| crystal | space group | system | method | remark | result | lab value |
|---|---|---|---|---|---|---|
| Y4CoRh5Sn4 | #6 | - | PET-OMat-S (machine-learned potential) | - | energy of formation -0.74 eV/atom | - |
| CsErO2 | #166 | in the CsScO2 lattice | r2SCAN | - | net moment 0.75 μB/atom | - |
| Zr4Rh4SbAs3 | #215 | - | OFR2 | - | mean electron mass 0.35 m_e | - |
| AuBiO2 | #12 | - | SevenNet-l3i5 (machine-learned potential) | - | bulk modulus 41 GPa | - |
| GeSi4 | #141 | - | HSE06 | - | bulk modulus 93 GPa | - |
| CoIn2Ni9 | #123 | - | MACE-MPA-0 (machine-learned potential) | without LO-TO splitting | top optical phonon 251 cm-1 | - |
| MnFe4Pt15 | #123 | - | r2SCAN | - | energy of formation -0.34 eV/atom | - |
| famatinite-type In3GaAs4 | - | uniaxial [001] strain of +1.5% | PBEsol | - | volume 26.9 Å³/atom | - |
| Pb2SeS3 | Pma2 | - | PET-MAD-S 1.6 (machine-learned potential) | - | volume 24.8 Å³/atom | - |
| TiS2 | #166 | at 1 GPa | r2SCAN+D3(BJ) | - | volume 20.2 Å³/atom | TiS2 (C2/m) at ambient pressure: volume 39.12 Å³/atom (diffraction) |
| BaMg2AsBi | P3m1 | - | PBEsol | - | volume 29.9 Å³/atom | - |
| PtLi7 | #225 | (001) plane strained biaxially by +3%, remaining dimensions unchanged | PBEsol | doubtful: the k-mesh, or the interpolation on it, may be too coarse | density of states within about 0.2 eV of the Fermi level 0.370 states/eV per atom | - |